Computed values

Task: estimate the DFT-HSE06 result for InAl2N2Sb [Cm, no. 8].
Answer: calculated energy gap 0.00 eV

Task: estimate the DFT-HSE06 result for MgSc3Ni2 [P4/mmm, no. 123].
Answer: calculated energy gap 0.00 eV

Task: estimate the rMS-RPBEl result for CaNbS3 [Pm-3m, no. 221].
Answer: calculated energy gap 0.00 eV

Task: estimate the DFT-PBEsol result for MnRhAgSn [F-43m, no. 216].
Answer: calculated energy gap 0.00 eV

In the lab, HfS2 (P-3m1) shows a band gap of 2.02 eV (300 K, transmittance and thermoreflectance).
Task: estimate the HSEsol result for HfS2 (hafnium disulphide) [Pa-3, no. 205].
Answer: calculated energy gap 1.12 eV

Task: estimate the DFT-PBEsol result for Al2Ga2PAs3 [F-43m].
Answer: calculated energy gap 1.07 eV

Q: What does mTASK give for Ag2HfS2Se [C2/m, no. 12] (uniaxially strained by -2% along [010])?
A: The calculated energy gap is 1.82 eV.

Q: What does DFT-HSE06 give for MnPd4Ag [P-1]?
A: The calculated energy gap is 0.00 eV.

Experimentally, CrSi (P213) has a band gap of 0 eV (metallic, no gap).
Task: estimate the M06-SX result for CrSi (chromium monosilicide) [P213, no. 198].
Answer: calculated energy gap 0.00 eV

As measured, Ta3Si (A15, Pm-3n) has a band gap of 0 eV (a metal, no gap).
Q: What does DFT-HSE06 give for Ta3Si [I-4]?
A: The calculated energy gap is 0.00 eV.

Task: estimate the PBEsol+D3(BJ) result for ZnGa2SiO6 [P-6m2] (at 2 GPa).
Answer: calculated energy gap 0.00 eV

As measured, As2SSe2 (amorphous) at ambient pressure has an optical gap of 1.62 eV (298 K, glass; edge at 15% transmission, 0.178 cm thick (absorption about 8 cm-1), optical transmission).
Task: estimate the MN12-SX result for As2SSe2 [C2/m, no. 12] (at a pressure of 1 GPa).
Answer: calculated energy gap 1.29 eV

Task: estimate the DFT-HSE06 result for Ag2SbInTe4 [C2, no. 5] (lattice parameters set to Ag2SbGaTe4 values).
Answer: calculated energy gap 0.93 eV

Task: estimate the DFT-HSE06 result for NpOs2Si2 [I4/mmm, no. 139].
Answer: calculated energy gap 0.00 eV

Experimentally, Ar (Fm-3m) has an optical gap of 12.06 eV (n=1 exciton in vacuum-ultraviolet absorption).
Task: estimate the HSE06+D3 result for hcp argon.
Answer: calculated energy gap 10.20 eV

Q: What does DFT-HSE06 give for Nb11W [Immm] (+1.5% uniaxial strain along [010])?
A: The calculated energy gap is 0.00 eV.

In experiments on unstrained Li3TaO4 (C2/c), the smallest direct gap is 4.85 eV (diffuse reflectance).
Q: What does DFT-HSE06 give for beta-lithium orthotantalate (uniaxially strained by -2% along [100])?
A: The calculated energy gap is 6.24 eV.

Q: What does sX-LDA give for LiVRhTl [F-43m, no. 216]?
A: The calculated energy gap is 0.66 eV.

Q: What does ωB97X give for La3Ag3Sb4 [I-43d]?
A: The calculated energy gap is 4.29 eV.

Task: estimate the v2-sregTM result for MoAu7 [P-6m2, no. 187].
Answer: calculated energy gap 0.00 eV

Task: estimate the DFT (LDA) result for C20H10N2 [P-1, no. 2] (at a pressure of 4.5 GPa).
Answer: calculated energy gap 0.59 eV

Task: estimate the DFT-r2SCAN result for Cu3FePdNi3 [P4mm, no. 99].
Answer: calculated energy gap 0.00 eV

Q: What does DFT-HSE06 give for PbMgSe2 [Pmmn, no. 59]?
A: The calculated energy gap is 1.54 eV.

Q: What does DFT (LDA) give for VPt3 [P63/mmc, no. 194]?
A: The calculated energy gap is 0.00 eV.

Q: What does DFT-r2SCAN give for Ni6SiGe [P4/mmm, no. 123] (uniaxially strained by +2% along [100])?
A: The calculated energy gap is 0.00 eV.

Task: estimate the r2SCAN+rVV10 result for Ta2Sn3S6Se4 [P3m1].
Answer: calculated energy gap 0.00 eV

Q: What does DFT-HSE06 give for Ba3As2Sb [P-62m]?
A: The calculated energy gap is 0.81 eV.

Q: What does r2SCAN+rVV10 give for SrAsH [R3m, no. 160]?
A: The calculated energy gap is 0.91 eV.

When PbO2 (β, P42/mnm) at ambient pressure is measured, the optical gap is 1.7 eV.
Q: What does DFT-HSE06 give for α-PbO2 [Pbcn] (at 4 GPa)?
A: The calculated energy gap is 0.37 eV.

Q: What does TPSSh give for NaAuCl4 [C2/c, no. 15]?
A: The calculated energy gap is 2.59 eV.

Task: estimate the HSE06+D3 result for C4H5NO3 [P212121] (at 1 GPa).
Answer: calculated energy gap 5.81 eV

Task: estimate the DFT-PBEsol result for NbIr2Ni [Cmcm, no. 63].
Answer: calculated energy gap 0.00 eV